{"compound": "(NH4)2SiF6", "space_group": "I4/m, No. 87", "method": "rev-vdW-DF2", "average volume per atom [Å³/atom]": 8, "experimental value": "(NH4)2SiF6 (P63mc): volume = 8.50 Å³/atom (290 K, diffraction)"}
{"compound": "Zn3BeS4", "space_group": "Pmn21, No. 31", "system": "temperature: 300", "method": "Boltzmann equation in r2SCAN", "orientationally averaged κ_lat at 300 K from r2SCAN [W m-1 K-1]": 17.3, "lattice contribution to the thermal conductivity along the least conducting axis at 300 K, calculated by solving the BTE with the r²SCAN functional [W m-1 K-1]": 17.05, "ratio of maximum to minimum directional lattice thermal conductivity at 300 K from the Boltzmann transport equation with the r2SCAN functional": 1.02, "r2SCAN BTE mode-averaged phonon linewidth normalized by frequency at 300 K [%]": 0.75, "proportion of κL due to wave-like phonon tunnelling at 300 K (Boltzmann equation, r2SCAN) [%]": 0.79}
{"compound": "B7O3N5", "space_group": "R3m, No. 160", "method": "DFT (r2SCAN)", "optical dielectric constant calculated with r2SCAN": 3.96}
{"compound": "Pd2InSb", "space_group": "P4/mmm", "method": "DFT-PBEsol", "total magnetic moment per atom [μ_B/atom]": 0.0}
{"compound": "GeWO4", "space_group": "P213, No. 198", "system": "temperature: 600, bands: hse06, carriers: holes, doping: 19", "method": "strained cells' levels (r2SCAN, without spin-orbit coupling)", "valence-band deformation potential [eV]": 1.4}
{"compound": "thortveitite-type Sc2Si2O7", "system": "temperature: 300", "method": "Boltzmann equation in r2SCAN", "BTE-calculated mean phonon thermal conductivity κph at 300 K using the r²SCAN functional [W m-1 K-1]": 9.76, "lattice contribution to the thermal conductivity along the least conducting axis at 300 K, calculated by solving the BTE with the r²SCAN functional [W m-1 K-1]": 8.55, "ratio of maximum to minimum directional lattice thermal conductivity at 300 K from the Boltzmann transport equation with the r2SCAN functional": 1.26, "r2SCAN BTE mode-averaged phonon linewidth normalized by frequency at 300 K [%]": 1.77, "proportion of κL due to wave-like phonon tunnelling at 300 K (Boltzmann equation, r2SCAN) [%]": 4.25, "experimental value": "thermal conductivity = 9.3 W/(m K) (polycrystal, 295 K, steady-state thermoreflectance)"}
{"compound": "NdCuSb2", "space_group": "P4/nmm", "system": "(112) surface", "method": "DFT (r2SCAN)", "E_surf [J m-2]": 0.8}
{"compound": "HfTaCAs", "space_group": "P-6m2, No. 187", "method": "DFT-PBEsol", "G [GPa]": 139, "Young's modulus E [GPa]": 343}